DFT results

## KMgNiO6I (P312), +1.2% biaxial strain in the (0001) plane
PBEsol+U results
net magnetization: 0.2 μ_B/atom

## GaAl2N3 (P3m1), -3% biaxial strain in the (0001) plane
PET-MAD-S 1.6+D3(BJ) (machine-learned potential) results
strain energy: 28.69 meV/atom
average of the two in-plane principal stresses (tension taken as positive): -15.21 GPa

## Li₃SeS₂ (P4/mmm)
GGA-PBE results
mass density: 2.849 g cm⁻³
mean NN distance: 2.685 Å
unit-cell edge length a: 2.948 Å
lattice constant c: 10.99 Å
average nearest-neighbor distance at the 12-coordinate Li site: 2.837 Å

## Cu2CoSiS4 (I-42m), at 2.5 GPa
MACE-MPA-0 (machine-learned potential) results
average volume per atom: 17 Å^3/atom
observed: Cu2CoSiS4 (I-42m) at ambient pressure: volume = 17.87 Å³/atom (diffraction)